Calculations on Ta2NbAsP2 [Amm2] with LAK (remark: doubtful: it includes the strain energy of another functional's geometry) yield an energy of formation of -0.84 eV/atom.
Calculations on Na2Pt [Fm-3m, No. 225] with r²SCAN yield an energy of formation of 0.00 eV/atom.
With r²SCAN+rVV10, we obtain for Sn2PtS4Se2 [P3m1, No. 156] a mean electron mass of 0.48 m_e.
Calculations on monoclinic aluminum niobate with r²SCAN yield a bulk modulus of 194 GPa.
Calculations on RbAuS [P-6m2, No. 187] with SCAN+rVV10 yield a density of states within about 0.2 eV of the Fermi level of 0.057 states/eV per atom.
With optB88-vdW, we obtain for HfSeS4 [P-1, No. 2] a volume of 22.1 Å³/atom.
With PBEsol+SOC, we obtain for MgFeNi2C [P4/mmm, No. 123] (-0.5% uniaxial strain along [100]) a calculated band gap of 0.00 eV.
With PBEsol, we obtain for Rb2LiAlF6 [P-3m1, No. 164] (-1% biaxial strain in the (11-20) plane) (remark: without LO-TO splitting) a top optical phonon of 699 cm-1.
With HSE06, we obtain for C49 TiSi2 [Cmcm] (remark: without LO-TO splitting) a top optical phonon of 476 cm-1.
Calculations on K2TlCl3 [Immm, No. 71] (+1% biaxial strain in the (100) plane) with HSE06 yield a calculated smallest direct gap of 4.947 eV, an energy relative to the unstrained cell of 0.624 meV/atom and a mean in-plane stress, positive in tension of 0.299 GPa.
With LDA, we obtain for galena (lead sulfide) [Fm-3m, No. 225] (remark: without LO-TO splitting) a top optical phonon of 80 cm-1. In the lab, PbS (Fm-3m) shows a highest zone-centre phonon of 65.04 cm⁻¹ (300 K, zone-centre TO phonon).
With SevenNet-l3i5 (machine-learned potential), we obtain for magnesium metaphosphate [C2/m, No. 12] a lowest optical phonon at the zone centre (negative if imaginary) of -454.0 cm⁻¹.
Calculations on Mn3Co4Ge [I4/mmm, No. 139] (+0.8% biaxial strain in the (100) plane) with r²SCAN yield a volume of 11.6 Å³/atom.
Calculations on 3R-gallium selenide with PET-OMAD-S+D3(BJ) (machine-learned potential) yield an energy of formation of -0.52 eV/atom. Measurements on GaSe (phase not stated) find a formation enthalpy of -0.8354 eV/atom.
Calculations on InGaTe [P3m1, No. 156] with r²SCAN+SOC yield a density of states within about 0.2 eV of the Fermi level of 0.307 states/eV per atom and a mean Fermi velocity of 8.143 10⁵ m/s.
Calculations on HfMoC2 [P63/mmc, No. 194] with r²SCAN yield a volume of 11.2 Å³/atom.